## Nb1 Se1 [P63/mmc]
r2SCAN+SOC results
density of states N(E) averaged over approximately E_F ± 0.2 eV: 0.728 states/eV per atom
⟨v_F⟩: 4.904 10⁵ m/s

## Al1 Ga3 P3 Sb1 [Amm2]
PBEsol results
longitudinal wave speed c_L in a polycrystal: 5.610 km s⁻¹
aggregate shear-wave velocity V_S: 3.220 km s⁻¹
Debye temperature derived from elastic moduli: 379.2 K

## Ag1 Pd2 Y1 [P4/mmm]
HSE06 results
calculated band gap E_g: 0.00 eV

## PtCoO2 [R-3m], +2.25% shear strain between [0001] and [11-20]
r2SCAN results
bulk resistivity at room temperature: 3.5 micro-ohm cm
measured: unstrained PtCoO2 (delafossite 3R, R-3m): resistivity 1.8 μΩ cm (single crystal, in the basal plane, 295 K, electrical transport)

## Ni1 Pt3 Sb4 Sc4 [P-43m]
PET-OMAD-S (machine-learned potential) results
K_0: 115 GPa

## 4H-SnS2 [P63mc], +1.8% shear, axes [0001] and [1-100]
rVV10 results
remark: without LO-TO splitting
ω_max(Γ): 330 cm^-1
measured: unstrained SnS2 (P-3m1): highest zone-centre phonon 339 cm⁻¹ (single crystal, room-temperature far-infrared reflectivity)

## N4 Nb2 Ru1 Ti1 [P-3m1], with the lattice vectors of TiMo2RuN4
HSE06 results
density of states N(E) averaged over approximately E_F ± 0.2 eV: 0.495 states/eV per atom

## Ti3CuZn2 [P4/mmm]
r2SCAN+rVV10 results
remark: doubtful
total magnetic moment per atom: 0.46 μB/atom

## Fe4 Pd1 Pt3 [I4/mmm]
r2SCAN+rVV10 results
density of states N(E) averaged over approximately E_F ± 0.2 eV: 0.584 states/eV per atom
near-E_F spin polarization: -57.73 %
largest local magnetic moment (spin contribution): 3.274 μB

## Ba1 S1 Se1 Sn1 [Pmm2]
HSE06 results
calculated band gap E_g: 0.74 eV

## MgZrO3 [R-3]
r2SCAN results
remark: doubtful
κ_ph ∥ c at 300 K: 8.933 W m⁻¹ K⁻¹

## Cs3 Nb1 Se3 Te1 [R3m]
r2SCAN results
electron band mass: 1.17 m_0